Task: estimate the DFT (r2SCAN) result for GdCu$_{2}$Ge$_{2}$ (space group No. 139).
Answer: germanium 4s occupation number per atom 1.4, barycentre of the filled part of the Ge 4s band referenced to the Fermi energy -9.33 eV, germanium 4p occupation number per atom 3.2 and barycentre of the filled part of the Ge 4p band referenced to the Fermi energy -3.52 eV

Q: What does DFT (r2SCAN) give for Ta$_{3}$Nb$_{4}$Mo (space group No. 123) (remark: metallic, and in good metals electrons carry most of the heat)?
A: The ratio of bulk to shear moduli (K/G) is 4.06, the longitudinal acoustic velocity is 4.67 km s⁻¹, the transverse wave speed c$_{T}$ is 2.01 km s⁻¹, the average elastic wave velocity v$_{m}$ is 2.27 km s⁻¹, the Θ$_{D}$ is 260 K and the κ$_{ph}$,min is 0.71 W/(m·K).

Q: What does DFT (r2SCAN) give for YAu$_{6}$Ga$_{2}$ (space group No. 12)?
A: The DOS(E$_{F}$) is 0.34 per eV per atom.

Q: What does DFT (r2SCAN) give for Fe$_{3}$Co$_{4}$ (space group No. 166)?
A: The Re(ε) at 633 nm is -4.2 and the ε$_{2}$ at 633 nm is 18.

Task: estimate the r2SCAN shifted to the HSE06 gap with spin–orbit coupling result for Pb$_{4}$GeTe$_{5}$ (space group No. 79).
Answer: theoretical absorption onset energy minus bandgap 0.03 eV, direct absorption edge (α = 10 μm⁻¹) 0.95 eV, direct optical absorption coefficient α at λ = 589 nm 110 per μm and ideal solar cell efficiency for a 0.5 μm thick absorber with direct absorption only 10.9 %

Q: What does r2SCAN+rVV10 give for CsCd$_{4}$As$_{3}$ (space group No. 166)?
A: The atomic volume is 27.7 A^3/atom.
Measurements on CsCd4As3 (P4/mmm) find a volume of 27.29 Å³/atom (200 K, diffraction).

Task: estimate the r2SCAN+U result for Na$_{2}$InPuBr$_{6}$ (space group No. 146).
Answer: net magnetization 0.50 Bohr magnetons per atom

Task: estimate the DFT (r2SCAN) result for Sr$_{2}$PdAu$_{7}$ (space group No. 115).
Answer: bare conduction-electron plasma energy E$_{p}$ 4.03 eV, −Re(ε)/Im(ε) at a wavelength of 633 nm 0.06, opaque-surface solar absorptance α$_{sol}$ 43 %, visible light transmittance of a 10 nm film 35 %, spectral extent of optical hyperbolicity 0.00 eV and average interband ε₂ between 800 and 2500 nm 30

Task: estimate the DFT (r2SCAN) result for Y3Mg3Pt2Al (space group P-62m).
Answer: reflectance dip wavelength 410 nm and dip reflectivity R$_{dip}$ 48 %

Q: What does r2SCAN+U give for Ca$_{2}$CoF$_{6}$ (space group No. 14)?
A: The spontaneous magnetization is 0.28 T.

Task: estimate the DFT (r2SCAN) result for Ta8W2Mo (space group C2/m).
Answer: average partial charge on tantalum by Bader partitioning 0.30 e, average partial charge on tungsten by Bader partitioning -0.89 e and average partial charge on molybdenum by Bader partitioning -0.62 e

Task: estimate the r2SCAN shifted to the HSE06 gap result for Ba$_{2}$EuRuO$_{6}$ (space group No. 12).
Answer: theoretical absorption onset energy minus bandgap 0.09 eV, direct absorption edge (α = 10 μm⁻¹) 2.41 eV, direct optical absorption coefficient α at λ = 589 nm 0.00 per μm and ideal solar cell efficiency for a 0.5 μm thick absorber with direct absorption only 15.3 %

Q: What does r2SCAN+rVV10 shifted to the HSE06 gap give for Fr$_{2}$Pt$_{3}$Te$_{4}$ (space group No. 69)?
A: The refractive index in the long-wavelength limit is 2.87, the electronic contribution to the dielectric constant is 8.25, the real part of the complex refractive index at 589 nm is 3.50, the long-wavelength birefringence is 0.071, the birefringence at a wavelength of 589 nm is 0.177 and the direct absorption edge (α = 1 μm⁻¹) is 1.95 eV.

Q: What does DFT (r2SCAN) give for Ta$_{4}$AuAlC$_{2}$ (space group No. 187)?
A: The tantalum 5d occupation number per atom is 3.9, the barycentre of the filled part of the Ta 5d band referenced to the Fermi energy is -3.67 eV, the gold 5d occupation number per atom is 9.5, the barycentre of the filled part of the Au 5d band referenced to the Fermi energy is -5.11 eV, the aluminum 3p occupation number per atom is 2.2 and the barycentre of the filled part of the Al 3p band referenced to the Fermi energy is -3.57 eV.

Q: What does r2SCAN+U give for SnVO4 (space group I41md)?
A: The C11 is 418 GPa, the C12 is 31.2 GPa, the C13 is 166 GPa, the C33 is 431 GPa, the C44 is 115 GPa and the C66 is 42.9 GPa.

Q: What does hybrid DFT (HSE06) give for ScGeMoO$_{6}$ (space group No. 102)?
A: The magnitude of the largest Mo magnetic moment within atomic spheres is 0.52 μB.

Task: estimate the DFT (r2SCAN) result for γ-CaP$_{2}$O$_{6}$.
Answer: DOS effective mass m$_{d}$* of the conduction band 0.55 m₀, electron effective density of states (Nc) at 300 K 1e+19 cm^-3, splitting between the lowest and second-lowest conduction bands 0.89 eV, effective mass (holes) 18 m₀, valence-band density-of-states effective mass 11 m₀ and VB effective density of states at 300 K 9.2e+20 cm^-3

Task: estimate the DFT (r2SCAN) result for TlMnZrS$_{3}$ (space group No. 63).
Answer: sulfur 3p occupation number per atom 4.7 and barycentre of the filled part of the S 3p band referenced to the Fermi energy -4.25 eV

Task: estimate the DFT (r2SCAN) result for olivine Li$_{2}$ZnBr$_{4}$.
Answer: average volume of lithium atoms by Bader partitioning 4.0 Å3, average volume of zinc atoms by Bader partitioning 13.7 Å3 and average volume of bromine atoms by Bader partitioning 37.8 Å3

Q: What does DFT (r2SCAN) give for BaSrIrO4 (space group I4mm)?
A: The barium 5p occupation number per atom is 5.9, the barycentre of the filled part of the Ba 5p band referenced to the Fermi energy is -12.03 eV, the iridium 5d occupation number per atom is 6.7, the barycentre of the filled part of the Ir 5d band referenced to the Fermi energy is -3.84 eV, the oxygen 2p occupation number per atom is 5.1 and the barycentre of the filled part of the O 2p band referenced to the Fermi energy is -3.72 eV.

Task: estimate the DFT (r2SCAN) result for ZrPd$_{3}$ (space group No. 194).
Answer: Re(ε) at 633 nm 24 and ε$_{2}$ at 633 nm 21

Task: estimate the r2SCAN+rVV10 result for Ba$_{5}$GeBr$_{5}$ (space group No. 12).
Answer: Re(ε) at 633 nm 2.5 and ε$_{2}$ at 633 nm 3.2

Task: estimate the DFT (r2SCAN) result for Mg$_{3}$Ni$_{2}$In (space group No. 227).
Answer: Ni 3d partial density of states at the Fermi level per eV per Ni atom 0.62, In 5s partial density of states at the Fermi level per eV per In atom 0.083 and In 5p partial density of states at the Fermi level per eV per In atom 0.52

Task: estimate the DFT (r2SCAN) result for CaNi$_{2}$P$_{4}$ (space group No. 139).
Answer: atomic volume 16.3 A^3/atom